DFT results

r2SCAN+rVV10 run on TlInSb₂O₈ [C2] finished: bulk modulus = 153 GPa
r²SCAN run on lutetium tellurate [P2₁2₁2₁] finished: volume = 12.6 Å³/atom
r2SCAN+rVV10 run on Fr₂Rb₂OBr₂ [I4/mmm] finished: net moment = 0.00 μB/atom
GGA-PBE run on Na3BiO4 [C2/c] finished: volume = 13.6 Å³/atom; vs lab value: Na3BiO4 (P2/c): volume 13.08 Å³/atom (diffraction)